Simulation summary

Q: What does r2SCAN+rVV10 give for Cu2ZnSiTe2Se2 in Fmm2?
A: The formation energy from the elements is -0.31 eV atom⁻¹.

Q: What does the study of adsorption in BEEF-vdW (on RPBE's structures) give for the (211) surface of Th4PdAg in I422?
A: The standard deviation of the oxygen adsorption energy over the BEEF-vdW ensemble is 0.38 eV, the BEEF-vdW ensemble spread in ΔE_ads(OOH) is 0.32 eV and the BEEF-vdW ensemble uncertainty in the adsorption energy difference between O and OOH is 0.23 eV.

Task: estimate the DFT (r2SCAN) result for the (001) surface of CuGe2As3 in Cc (remark: on the As side of (001), next to As).
Answer: DFT-r2SCAN reaction barrier for H₂ dissociation starting from the free molecule and clean surface 0.449 eV, adsorption energy ΔE_ads of H₂ dissociated into neighboring fragments, calculated with r2SCAN -1.03 eV and H₂ dissociation TS energy (r2SCAN) 0.45 eV

Task: estimate the DFT (r2SCAN) result for Ba₃LaIr₂O₉ in P6₃/mmc, hexagonal (remark: the magnetic order is undecided).
Answer: net magnetic moment μ 0.07 μ_B/atom

Q: What does DFT (r2SCAN) give for Ba₄IrO₆ in R-3c, rhombohedral?
A: The cell volume per atom is 17.4 Å³ per atom.

Q: What does DFT (r2SCAN) give for LiCo₂Ga in Fm-3m, cubic (spin polarisation off)?
A: The calculated density is 7.40 g/cc, the cohesive energy (E_coh) is 3.35 eV atom⁻¹ and the electronic density of states at the Fermi level N(E_F) is 1.253 per eV per atom.

Task: estimate the DFT (r2SCAN) result for Mn₃Ir in P6₃/mmc, hexagonal.
Answer: cell volume per atom 14.1 Å³ per atom

Task: estimate the DFT (r2SCAN) result for Cu₃₂H in Pm-3m, cubic (spin polarisation off).
Answer: calculated density 9.16 g/cc, cohesive energy (E_coh) 3.83 eV atom⁻¹ and electronic density of states at the Fermi level N(E_F) 0.279 per eV per atom

Q: What does hybrid DFT (HSE06) give for Ba₈Ti₃Nb₄O₂₄ in P-3m1, trigonal?
A: The net magnetic moment μ is 0.00 μ_B/atom.

Task: estimate the r2SCAN+rVV10 result for SrRhBi₂ in P4/nmm, tetragonal.
Answer: cell volume per atom 27.6 Å³ per atom

Task: estimate the DFT (r2SCAN) result for the (111) face of Mg₄PdAl₃Cr₄S₁₆ in P2/m, monoclinic.
Answer: surface energy γ 0.81 J/m2

Task: estimate the r2SCAN+rVV10 result for Tb₂Pt₃Ge₅ in Cmc2₁, orthorhombic.
Answer: cell volume per atom 18.1 Å³ per atom

Q: What does DFT (r2SCAN) give for RbPtAs in Cmcm?
A: The computed energy gap is 0.00 eV.

Q: What does DFT (r2SCAN) give for neutral Vac_N in Zn₃MoN₄ in Pmn2₁, orthorhombic?
A: The total magnetic moment difference (cell with one vacancy minus perfect cell) is 1 Bohr magnetons.

Q: What does hybrid DFT (HSE06) give for Cd₂ZnSe₃ in Imm2, orthorhombic?
A: The computed smallest direct gap is 1.67 eV and the computed fundamental gap including spin–orbit effects is 1.55 eV.
As measured, Cd2ZnSe3 (alloy, P63mc) has a band gap of 1.99 eV (295 K, photoluminescence).

Q: What does DFT (r2SCAN) give for the (110) face of Cu₅Au₄ in I4/mmm, tetragonal (remark: on (110), O next to Au and Cu, H to Au)?
A: The adsorption energy ΔE_ads of H₂O dissociated into neighboring fragments, calculated with r2SCAN is 0.59 eV.

Task: estimate the hybrid DFT (HSE06) result for Li2Mg3Si2 in R3m.
Answer: computed smallest direct gap 1.17 eV

Q: What does TDDFT on the F centre (PBE0, in an embedded cluster) give for Rb₄MgBr₆ in R-3c, rhombohedral?
A: The mean F-center absorption energy (TDDFT) is 2.43 eV, the position of the lowest-energy component of the F-center band from time-dependent DFT is 2.07 eV and the energy splitting ΔE of the F center's optical absorption band in TDDFT is 0.66 eV.

Q: What does r2SCAN+rVV10 give for Ag₁₆Hg₇TiSn₈Se₈S₂₄ in Cm, monoclinic?
A: The bulk elastic modulus is 50 GPa.

Q: What does r2SCAN+U give for the (001) face of Mg₃Co₃(AsO₄)₄ in P-1, triclinic (on: anion)?
A: The CH₃ adsorption energy at an anion site is 1.16 eV.

Q: What does DFT (r2SCAN) give for neutral Vac_Zn in ZnTi₃N₂ in P6₃/mmc, hexagonal?
A: The total magnetic moment difference (cell with one vacancy minus perfect cell) is 0.00 Bohr magnetons.

Q: What does DFT (r2SCAN) give for Sc₄AgIn₃ in P4/mmm, tetragonal?
A: The average energy of a set of vacancies is 1.16 eV.

Q: What does DFT (r2SCAN) give for a neutral Sc vacancy in Sc5Rh2Al4 in Pbam (Sc-rich)?
A: The defect formation energy is 2.48 eV.

Q: What does r2SCAN+rVV10 give for Ag₂Te₃S in Cc, monoclinic?
A: The calculated density is 6.69 g/cc, the energy above the convex hull of competing phases is 50 meV/atom and the cohesive energy (E_coh) is 2.83 eV atom⁻¹.

Q: What does DFT (r2SCAN) give for the (10-11) face of Tb₅NiPb₃ in P6₃/mcm, hexagonal (spin polarisation off)?
A: The surface energy γ is 1.12 J/m2.

Q: What does r2SCAN+rVV10 give for the (112) face of MgHg₄O₅ in I-4m2, tetragonal?
A: The surface energy γ is 0.66 J/m2.

Q: What does DFT (r2SCAN) give for MgZnS₂ in I-42d, tetragonal?
A: The bulk elastic modulus is 68 GPa.

Task: estimate the DFT (r2SCAN) result for Bi₂TiO₅ in P2₁, monoclinic (spin polarisation off).
Answer: calculated density 7.12 g/cc and cohesive energy (E_coh) 4.96 eV atom⁻¹

Q: What does hybrid DFT (HSE06) give for langasite Ba₃Fe₃NbSi₂O₁₄?
A: The cell volume per atom is 14.5 Å³ per atom.

Q: What does DFT (r2SCAN) give for the (101) face of Ti₂Al in I4/mcm, tetragonal?
A: The work function is 3.96 eV.

Task: estimate the r2SCAN+rVV10 result for monocalcium silicate in P2₁/c, monoclinic.
Answer: calculated density 3.18 g/cc, energy above the convex hull of competing phases 21 meV/atom and cohesive energy (E_coh) 6.41 eV atom⁻¹
In the lab, CaSiO3 (amorphous) shows a density of 2.898 g/cm³.

Task: estimate the r2SCAN+rVV10 result for Zr₂PbN in P6₃/mmc, hexagonal.
Answer: shear modulus 66 GPa and Young modulus 171 GPa